Task: estimate the DFT (PBE) result for Ag on the Mg site in MgTe [I4/mmm] (biaxial ε$_∥$ = +1.5% on (001), doping level 1/16).
Answer: calculated ε(lowest unoccupied) − ε(highest occupied) 0.000 eV

Task: estimate the HSE06@PBE result for a (010)-oriented Al$_2$AsGaP$_2$ surface [Imm2] (slab thickness = 17.6 Å).
Answer: ionization potential (IP) 5.7 eV

Task: estimate the DFT (PBEsol) result for the (110) surface of Co3Pd [Pmmm] (6.2 Å film).
Answer: surface energy per unit area 2.1 J/m^2

Task: estimate the DFT (r2SCAN) result for C substituting for N (site 8 of 8) in SnGeSiN4 [Pm] (6.25% C).
Answer: M$_{tot}$ per cell 1 μ_B and max. atomic spin moment m$_s$ 0.458 μ_B

Task: estimate the DFT (PBEsol) result for ferroelectric orthorhombic O$_2$Zr (remark: doubtful: it includes the strain energy of another functional's geometry).
Answer: formation energy -3.5 eV per atom
When O2Zr (phase not stated) is measured, the formation enthalpy is -3.782 eV/atom (298 K).

Task: estimate the DFT (PBEsol) result for CdMgO$_6$Sn$_2$ [R3].
Answer: a-axis lattice constant 5.393 angstrom, cell parameter along the c axis 14.41 angstrom, D$_{calc}$ 6.452 g/cm³, mean NN distance 2.069 angstrom and mean interatomic distance between tin and its 6 nearest neighbouring atoms 2.089 angstrom

Task: estimate the PBE+D3(BJ) result for a neutral Te-on-Nb antisite (next to 2 Se and 4 Te) in NbSeTe [Cm] (calculated in a cell of 27 atoms).
Answer: average outward displacement of the defect's nearest neighbors 0.157 angstrom and maximum displacement of a host atom from its unrelaxed position 0.647 angstrom

Task: estimate the DFT-LDA result for a sheet of Hf2ZrSe5Te (remark: doubtful).
Answer: work function φ 5.2 eV

Q: What does DFT (r2SCAN) give for HfO$_4$W [Cmmm]?
A: The N(E) within ~0.2 eV of E$_F$ is 0.758 states/eV per atom.

Task: estimate the HSE06@PBE result for the neutral F vacancy (2-fold site) in F$_2$Mg [Imma] (calculated in a cell of 24 atoms).
Answer: calculated largest gap near E$_F$ 5.927 eV, calculated ε(lowest unoccupied) − ε(highest occupied) 1.533 eV, M$_{tot}$ per cell 1 μ_B and max. atomic spin moment m$_s$ 0.057 μ_B
In the lab, undoped F2Mg (P42/mnm) shows a band gap of 12.4 eV (reflectance).

Task: estimate the DFT (PBEsol) result for CsMn$_2$P$_2$ [I4/mmm].
Answer: N(E) within ~0.2 eV of E$_F$ 0.669 states/eV per atom, spin polarisation near the Fermi level -65.20 % and max. atomic spin moment m$_s$ 1.792 μ_B
When it is measured, the ordered moment is 2.94 μB (for Mn, 3.5 K, neutron powder diffraction).

Q: What does DFT (PBEsol) give for the (11-20) surface of Cd2Zn2S3Te [P3m1] (8.1 Å film)?
A: The conduction band minimum below the vacuum level is 3.9 eV.

Q: What does DFT (PBEsol) give for HfLa$_2$O$_7$Ti [Imma]?
A: The mean interatomic distance between titanium and its 6 nearest neighbouring atoms is 1.987 angstrom.

Task: estimate the HSE06@PBE result for CsK3P2O6F2 [Pmn21].
Answer: calculated band gap 6.2 eV

Task: estimate the DFT (PBE) result for the (100) surface of CaCu2Si2 [I4/mmm] (8.1 Å film).
Answer: surface energy per unit area 1.2 J/m^2

Q: What does DFT (PBEsol) give for Ge on the Si site (next to 3 Mo, 5 Si and 2 W) in MoSi$_4$W [Imma] (on 1 of 24 sublattice sites)?
A: The substitution energy E$_{sub}$ is 0.7 eV.